Computed values

compound; symmetry; case; functional; remark; ionization potential [eV]; observed
PbSeO3; P21/m; two-dimensional structure, layer count 1; vdW-DF2; -; 6.07; -
PNbS4(100) surface; I-4; 5.6 Å thick; revPBE; doubtful: the cells may differ in a second way, such as a distortion that only some of them made, so their differences needn't come from the stated change; 6.03; -
Ga3As2Sb; I-4m2; (100) surface, 6.3 Å film; BLYP; -; 4.37; -
B4 ZnO(10-10) surface; -; 8.4 Å thick; HSE06@PBE; -; 7.34; ionisation energy 7.82 eV ((10-10) face)